compound & space group & system & method & remark & result & lab value \\
\hline
rhombohedral barium monoselenide & R3m, #160 & - & r²SCAN & - & atomic volume 36.6 Å³ per atom & BaSe (Fm-3m): volume = 35.94 Å³/atom (diffraction) \\
In6PSb3As2 & C2 & - & r²SCAN+D3(BJ) & - & formation enthalpy -0.27 eV/atom & - \\
triclinic NaKI$_{2}$Cl$_{4}$ & P-1, #2 & - & PET-MAD-S 1.6 (machine-learned potential) & - & atomic volume 34.0 Å³ per atom & - \\
Mg2Sc2Si2O & I4/mmm & - & LDA & - & electronic density of states near the Fermi level (within about 0.2 eV) 0.199 states/eV per atom & - \\
rhombohedral Zn$_{2}$RbBO$_{3}$Cl$_{2}$ & R32, #155 & pressurized to 6 GPa & GGA-PBEsol & - & atomic volume 17.3 Å³ per atom & - \\
cubic AlNaCs$_{2}$Br$_{6}$ & Fm-3m, #225 & - & MS0 & - & atomic volume 32.8 Å³ per atom & - \\
hexagonal Sc$_{2}$TeS & P6$_{3}$/mmc, #194 & - & PET-MAD-S 1.6 (machine-learned potential) & - & incompressibility 81 GPa & - \\
trigonal Ga$_{3}$SbN$_{3}$As & P3m1, #156 & - & HSE06 & - & lowest q = 0 optical phonon frequency ν$_{opt}$ (minus sign if imaginary) 36.21 cm^-1 & - \\
orthorhombic Al$_{3}$ZnSc$_{2}$ & Pmm2, #25 & - & AM05 & - & calculated bandgap 0.00 eV & - \\
orthorhombic silicon(IV) oxide & Ibam, #72 & - & LDA & - & calculated smallest direct gap 5.792 eV & SiO2 (P42/mnm): optical gap = 8.75 eV (single crystal, 290 K, optical absorption threshold) \\
tetragonal GeSi$_{5}$ & I-4m2, #119 & pressurized to 1 GPa & GLLB-SC & - & calculated smallest direct gap 1.004 eV & - \\
CsCl-type AlPd & - & shear strain of +3.38% between the [110] and [001] directions & LDA & - & electronic density of states near the Fermi level (within about 0.2 eV) 0.316 states/eV per atom; mean Fermi speed 10.40 10⁵ m/s & - \\
tetragonal InZnZrHf & P4mm, #99 & - & SCAN & - & calculated bandgap 0.00 eV & - \\
triclinic AgTa$_{2}$Br$_{12}$ & P-1, #2 & - & r²SCAN+D3(BJ) & - & formation enthalpy -1.10 eV/atom & - \\
tetragonal NbZr$_{3}$N$_{4}$ & I4/mmm, #139 & - & GGA-PBEsol & - & atomic volume 11.5 Å³ per atom & - \\
tetragonal dizirconium silicide & I4/mcm, #140 & under biaxial strain of -0.8% in the (001) plane & GGA-PBEsol & without LO-TO splitting & highest-frequency Γ mode without LO–TO splitting 348 cm^-1 & - \\
rhombohedral Zn$_{3}$Cd$_{2}$S$_{4}$Se & R3m, #160 & - & HSE06 & - & calculated bandgap 2.42 eV & - \\
K2Na2SiO4 & C2/m & - & r²SCAN+D3(BJ) & - & atomic volume 13.2 Å³ per atom & - \\
tetragonal CuAuTiHf & P4mm, #99 & - & LDA & - & formation enthalpy -0.35 eV/atom & - \\
trigonal Mo$_{2}$TiSiC$_{4}$ & P3m1, #156 & - & SevenNet-l3i5 (machine-learned potential) & doubtful: it relaxed to a cell whose proportions differ from the given one's by over 8% & atomic volume 12.4 Å³ per atom & - \\
rhombohedral Al$_{4}$P$_{2}$AsSb & R3m, #160 & under biaxial strain of -1.5% in the (0001) plane & r²SCAN50 & - & calculated bandgap 2.62 eV & - \\
tetragonal Rb$_{2}$TeO$_{2}$F$_{4}$ & I4/m, #87 & - & HSE06 & - & calculated bandgap 5.42 eV & - \\
CrB-type YSi & Cmcm & -1.5% biaxial strain in the (100) plane & HSE06 & - & atomic volume 21.1 Å³ per atom & - \\
As4Se3Te3 & Cm & - & r²SCAN+D3(BJ) & doubtful & hole eff. mass (directional harmonic avg.) 0.284 m₀ & - \\